| compound | space group | case | method | remark | result | experiment |
|---|---|---|---|---|---|---|
| Ti6Sc2O | P-3m1 | - | DFT (PBEsol) | - | wavenumber of the lowest-lying optical phonon at the Brillouin zone centre (negative if imaginary) 121.1 cm^-1 | - |
| Fe₃Ru₃TiHf₂Si₃ | No. 44 | - | DFT (PBEsol) | doubtful: the gap is so narrow that the bands may be inverted | hole effective mass (harmonic mean over directions) 0.203 m₀ | - |
| Li₃NaTe₂ | No. 115 | - | PET-MAD-S 1.6+D3(BJ) (machine-learned potential) | - | isotropic shear modulus μ (Hill approximation) 14.62 GPa; Young's modulus E in the Hill approximation 37.11 GPa; C11 48.40 GPa; C12 14.31 GPa; C13 17.45 GPa; C33 45.96 GPa | - |
| ZnIn2SnN4 | I-4 | on the lattice of ZnGa2SnN4 | DFT (PBEsol) | without LO-TO splitting | highest phonon wavenumber at q = 0 (without LO–TO splitting) 738 cm^-1 | - |
| Al₄AsSb₃ | No. 25 | - | ωB97X | - | calculated electronic band gap 5.72 eV | - |
| AlSb | P63/mmc | +1% biaxial strain in the (0001) plane | HSEsol | - | cell volume per atom 22.9 Å3/atom | unstrained AlSb (F-43m): volume = 28.86 Å³/atom (diffraction) |
| GeSi₅C₅Sn | No. 156 | at 20 GPa | DFT (r2SCAN) | - | a-axis lattice constant 3.126 angstrom; lattice parameter c 16.20 angstrom; volumetric mass density 4.746 g/cc; average nearest-neighbor distance 1.889 angstrom; minimum distance from C to its nearest neighbors 1.785 angstrom; longest C–X distance (X = first-shell neighbor) 2.125 angstrom | - |
| CuPdLa₂ | No. 38 | - | hybrid DFT (HSE06) | doubtful: it includes the strain energy of another functional's geometry | formation energy -0.56 eV per atom | - |
| Cu₃Ba₂S₅ | No. 65 | +2% biaxial strain in the (001) plane | DFT (r2SCAN) | - | cell volume per atom 24.7 Å3/atom | - |
| HgMgSi₂As₄ | No. 82 | - | AM05 | - | CBM effective mass 0.07 m₀ | - |
| In₅P₄Sb | No. 119 | -3% biaxial strain in the (001) plane, other dimensions held | hybrid DFT (HSE06) | - | calculated electronic band gap 0.97 eV | - |
| AlGaScN₃ | No. 44 | at 2.5 GPa | DFT (PBEsol) | - | longest N–X distance (X = first-shell neighbor) 2.178 angstrom; change in cell volume -1.074 % | - |
| HfSiP₂ | No. 6 | - | DFT (r2SCAN) | - | electronic DOS in a window of about ±0.2 eV centered on the Fermi energy 0.030 states/eV per atom | - |
| Hg₄Mg₂Se₅Te | No. 156 | - | r²SCAN+SOC | - | formation energy -0.63 eV per atom | - |
| Hg2CdSeTe2 | Cm | - | PET-OMat-S (machine-learned potential) | - | wavenumber of the lowest-lying optical phonon at the Brillouin zone centre (negative if imaginary) 23.21 cm^-1; direction-averaged lattice contribution to the thermal conductivity at 300 K 0.929 W/m·K; directionally averaged lattice thermal conductivity at 300 K without isotope scattering 0.931 W/m·K | - |
| Cd₄SeSPo₂ | No. 82 | - | PET-MAD-S 1.6 (machine-learned potential) | - | formation energy -0.56 eV per atom | - |
| RbCsH₄N₂ | No. 6 | -1.5% biaxial strain in the (001) plane | hybrid DFT (HSE06) | - | calculated electronic band gap 3.32 eV | - |
| Na2LiLu3S6 | C2/m | - | DFT (r2SCAN) | - | average ε_∞ 4.987; n_avg (long-wavelength limit, mean over directions) 2.233 | - |
| MgLiRbCl₄ | No. 107 | - | hybrid DFT (HSE06) | - | calculated minimum direct band gap 5.955 eV; hole effective mass (harmonic mean over directions) 1.183 m₀ | - |
| ZrHf₃S₅Te₃ | No. 156 | - | DFT (r2SCAN) | doubtful: it includes the strain energy of another functional's geometry | formation energy -1.50 eV per atom | - |
| Al4SbAs3 | Pm-3m | - | hybrid DFT (HSE06) | - | cell volume per atom 19.5 Å3/atom | - |
| Zn₅MgTe₆ | No. 156 | - | DFT (PBEsol) | - | calculated electronic band gap 1.27 eV | - |
| PbSrS₂ | No. 123 | - | DFT (r2SCAN) | - | hole effective mass (harmonic mean over directions) 0.150 m₀ | - |
| TaMo3 | Immm | - | hybrid DFT (HSE06) | - | electronic DOS in a window of about ±0.4 eV centered on the Fermi energy 0.401 states/eV per atom | - |
| InNi₄Y | No. 216 | - | PET-OMat-S (machine-learned potential) | - | wavenumber of the lowest-lying optical phonon at the Brillouin zone centre (negative if imaginary) 118.3 cm^-1 | - |
| Mg₃CaSe₄ | No. 8 | at 2 GPa | TM | - | calculated minimum direct band gap 2.114 eV | - |
| MoTi₅CN₅ | No. 156 | - | HSE03 | - | cell volume per atom 9.5 Å3/atom | - |
| Zr2N | Pnnm | - | hybrid DFT (HSE06) | doubtful: it includes the strain energy of another functional's geometry | formation energy -1.35 eV per atom | - |
| SnCd₂SiAs₄ | No. 121 | +3.6% uniaxial strain along [100], other dimensions held | DFT (r2SCAN) | - | electronic DOS in a window of about ±0.2 eV centered on the Fermi energy 0.069 states/eV per atom; elastic strain energy 8.410 meV atom⁻¹; tension-positive uniaxial stress 2.806 GPa | - |
| B₂NP | No. 156 | +3% biaxial strain in the (10-10) plane, other dimensions held | DFT (r2SCAN) | without LO-TO splitting | highest phonon wavenumber at q = 0 (without LO–TO splitting) 914 cm^-1 | - |
| AgCs₂As | No. 63 | - | DFT (PBEsol) | doubtful | CBM effective mass 0.37 m₀ | - |
| NbPt3Zn2 | P4/mmm | - | PET-MAD-S 1.6 (machine-learned potential) | - | highest zone-center phonon frequency of the computed cell 233.8 cm^-1 | - |